Compound & Space group & System & experiment & Functional & Remark & Result \\
\hline
Mg3Hg2Se5 & I-4m2 & wavelength: 940, thickness: 600, diameter: 5, bias: 1.2, gap: HSE06, bands: hse06, shift: -0.13 & - & AMSET (on HSE06's bands) & with an input set by hand & electron mobility (μ$_e$) in the PD 143.6 cm²/(V s); hole mobility in the photodiode 9.5 cm²/(V s) \\
Aurivillius-phase SrBi$_4$Ti$_4$O$_{15}$ & Cmc2$_1$ & - & - & r2SCAN with independent particles and HSE06's gap, at 589 nm & - & birefringence Δn at 589 nm for a photon energy below the direct gap 0.067; refractive index n at 589 nm (below the direct band gap) 2.38 \\
YPt2In & P63/mmc & - & - & DFT (r2SCAN) & - & net spin moment 0.00 μB/atom \\
CaMgF$_4$ & Cmc2$_1$ & - & - & r2SCAN+rVV10 & - & calculated energy band gap 7.62 eV \\
BiZn$_2$O$_2$(PO$_4$) & Pnma & - & - & DD-RSH-CAM with spin-orbit coupling & - & calculated energy band gap 5.84 eV \\
ThOTe & P4/nmm & temperature: 600, bands: hse06, carriers: holes, doping: 19 & - & r2SCAN's bands fitted to HSE06's (with spin-orbit coupling) & - & input bandgap (HSE06+SOC) 0.49 eV \\
B2 ScIr & Pm-3m & - & - & DFT (r2SCAN) & - & net spin moment 0.00 μB/atom \\
Nd$_4$ZnS$_3$ & I4/mmm & - & - & DFT (r2SCAN) & - & mean atomic volume 24.7 Å³ per atom \\
Zn$_2$VO$_4$ & Imma & - & - & DFT (r2SCAN) & - & max. atomic moment 0.77 μB; saturation magnetic polarisation J$_s$ 0.00 T; min(E$_{non}$-FM) − E$_{FM}$ -15 meV per magnetic atom \\
Ba$_2$Co(SO$_3$)$_3$ & P-1 & - & - & r2SCAN+U & without scattering by spins & a-axis lattice thermal conductivity κ$_{lat}$ at 300 K (r2SCAN+U, phonon BTE) 1.19 W/m·K; b-axis lattice thermal conductivity κ$_l$ at T = 300 K from Boltzmann transport theory at the r²SCAN+U level 0.86 W/m·K; r²SCAN+U Boltzmann transport lattice thermal conductivity κ$_{lat}$ along [001] at 300 K 1.10 W/m·K; lattice thermal conductivity along the most conductive direction at 300 K (BTE, r2SCAN+U) 1.29 W/m·K; average κ$_L$ at 300 K without isotope scattering (r2SCAN+U, phonon BTE) 1.07 W/m·K \\
TlSe-type TlInS$_2$ & I4/mcm & - & TlInS2 (monoclinic layered, C2/c): band gap = 2.23 eV (300 K, optical measurements) & hybrid DFT (HSE06) & - & calculated energy band gap 1.40 eV \\
GaAl2N3 & Cm & - & - & DFT (r2SCAN) & - & lattice contribution to the c-axis thermal conductivity at 300 K from Boltzmann transport theory at the r2SCAN level 116.51 W/m·K \\
L12 PaIr$_3$ & - & (111) surface & - & DFT (r2SCAN) & - & E$_{vac}$ − E$_F$ 4.35 eV \\
Ag$_4$SiO$_4$ & P4$_2$/n & - & - & DFT (r2SCAN) & - & κ$_L$ along a at 300 K (BTE, r2SCAN) 1.15 W/m·K; phonon thermal conductivity along b at 300 K from r²SCAN Boltzmann transport calculations 1.15 W/m·K; lattice contribution to the c-axis thermal conductivity at 300 K from Boltzmann transport theory at the r2SCAN level 0.83 W/m·K; mean free path above which phonons carry half of the heat at 300 K (Boltzmann transport, r²SCAN) 3.4 nm; mean κ$_{lat}$ at 300 K with no phonon–isotope scattering (r2SCAN phonon BTE) 1.05 W/m·K; proportion of heat-carrying phonon scattering due to four-phonon interactions in an r2SCAN BTE calculation at 300 K 21.1 % \\
Nb3C2 & Fddd & (103) surface & - & DFT (r2SCAN) & - & E$_{vac}$ − E$_F$ 3.81 eV \\
Th$_2$Hg$_3$Sn$_3$ & Pmmm & - & - & DFT (r2SCAN) & - & mean atomic volume 26.0 Å³ per atom \\